Simulation summary

- BaCuSO (Pmmm), -0.75% uniaxial strain along [001]: DFT-r2SCAN calculated band gap 0.00 eV
- BeCdO2 (I-42d): mBJ calculated band gap 3.03 eV
- Pb₃SnCo₈Mn₄ (Pm3̄m, no. 221): PBEsol+DMFT calculated band gap 0.00 eV
- HgCs₂Se₂ (C2/m, no. 12): rVV10 calculated band gap 1.41 eV [experiment: HgCs2Se2 (Pbam): optical gap = 3.0 eV (at an unstated temperature, by diffuse reflectance, on a powder)]
- Ni₂CoTa (I4/mmm, no. 139): MS-B86bl calculated band gap 0.00 eV
- ZrAl3-type InPd₃, +1% isotropic strain within the (001) plane: DFT-HSE06 calculated band gap 0.00 eV
- CuLiRbP (P2₁/m, no. 11): PBE0 calculated band gap 2.01 eV
- Ga6AsP5 (R3): DFT-HSE06 calculated band gap 2.05 eV